Simulation summary

At the MS1 level, tetragonal Hf₂SiPTe₂ (No. 115) shows a density of electronic states g(E) within roughly 0.2 eV on either side of the Fermi level of 0.214 states/eV per atom. When Nb2AlC (P63/mmc) is measured, the Poisson's ratio is 0.21, the longitudinal speed of sound is 7165 m/s (211 MAX phase), the transverse speed of sound is 4.31 km/s (by ultrasonic pulse echo, on a polycrystal) and the Debye temperature is 577 K (211 MAX phase, from elastic constants). According to HSE06, Nb2AlC MAX phase (P63/mmc) has an elastic tensor component C33 of 317.9 GPa, an elastic tensor component C44 of 151.9 GPa, an isotropic Poisson ratio (VRH) of 0.225, a longitudinal wave velocity of the polycrystalline aggregate of 7.348 km s⁻¹, an aggregate shear-wave velocity VS of 4.379 km s⁻¹ and a Debye temperature from elastic constants of 593.1 K.